DFT results

[DFT-PBE] NaInS2 (R-3m, #166): mean atomic volume = 21.6 Å3/atom; vs measured: volume 20.76 Å³/atom (diffraction)
[DFT-r2SCAN] Co4C (Pm-3m): mean atomic volume = 10.2 Å3/atom
[DFT-r2SCAN] CuP2O6 (Pbam, #55): mean atomic volume = 14.1 Å3/atom; vs measured: CuP2O6 (C2/c): volume 11.86 Å³/atom (diffraction)
[DFT-r2SCAN] Lu2MoO6 (C2/c, #15): mean atomic volume = 12.2 Å3/atom
[DFT-PBE] WNi2Os3 (Pm): mean atomic volume = 13.4 Å3/atom
[DFT-PBE] UHf2B6 (P6/mmm): mean atomic volume = 10.4 Å3/atom
[DFT-r2SCAN] BaCaB4O8 (P2): mean atomic volume = 12.5 Å3/atom
[DFT-r2SCAN] NaCl-type CuBr: mean atomic volume = 19.2 Å3/atom; vs measured: CuBr (F-43m): volume 23.03 Å³/atom (diffraction)
[DFT-r2SCAN] LiTaNi2Sb2 (R3m, #160): mean atomic volume = 17.2 Å3/atom
[DFT-r2SCAN] Li2NdSb2 (P4/nmm, #129): mean atomic volume = 23.4 Å3/atom
[DFT-PBE] Hg2CrMoF6 (I4/mmm, #139): mean atomic volume = 28.2 Å3/atom
[DFT-r2SCAN] La2Si2Te (R-3m, #166): mean atomic volume = 26.6 Å3/atom